Computed values

r²SCAN+rVV10 run on cubic calcium fluoride, -1% biaxial strain in the (001) plane finished: mean electron mass = 0.56 m_e
DFT (PBEsol) run on nitratine (sodium nitrate), at 5 GPa finished: mean electron mass = 2.62 m_e
mBJ run on β-strontium cyanamide finished: mean electron mass = 0.87 m_e
WC run on zinc blende SiGe, -1.5% biaxial strain in the (001) plane, other dimensions held finished: mean electron mass = 0.26 m_e
DFT (PBEsol) run on MgCaO2 in R-3m (remark: doubtful) finished: mean electron mass = 0.69 m_e
GLLB-SC run on Zn3STe2 in I-4m2 finished: mean electron mass = 0.13 m_e
DFT (PBE) run on wurtzite ZnS in P63mc finished: mean electron mass = 0.17 m_e; vs experimental value: electron mass 0.28 m_e (experimental value quoted from Madelung's 1992 compilation)
DFT (PBEsol) run on ZnGeN2 in R-3m, -1.2% biaxial strain in the (0001) plane finished: mean electron mass = 0.39 m_e
PBE+D3(BJ) run on magnesium oxide, +1.5% shear strain between [001] and [110] finished: mean electron mass = 0.35 m_e
r2SCAN meta-GGA run on ReO3-type scandium fluoride (remark: doubtful) finished: mean electron mass = 1.65 m_e
DFT (PBEsol) run on In2AlP3 in I-4m2 finished: mean electron mass = 0.11 m_e
DFT (PBEsol) run on CaCdC2O6 in R-3 finished: mean electron mass = 0.86 m_e
PBE+D3(BJ) run on wurtzite BP in P63mc, at 8 GPa finished: mean electron mass = 0.34 m_e; vs experimental value: BP (zincblende, F-43m) at ambient pressure: electron mass 0.67 m_e (300 K)
DFT (PBEsol) run on BaSrMo2O8 in I-4 (remark: doubtful) finished: mean electron mass = 2.59 m_e
DFT (PBEsol) run on B3 zinc oxide, -1% biaxial strain in the (001) plane finished: mean electron mass = 0.12 m_e; vs experimental value: unstrained ZnO (phase not stated): electron mass 0.24 m_e (single crystal, bare mass, magnetic field perpendicular to c, cyclotron resonance)
TPSS run on MgAl2O4 spinel in Fd-3m, -4.5% biaxial strain in the (001) plane, other dimensions held finished: mean electron mass = 0.39 m_e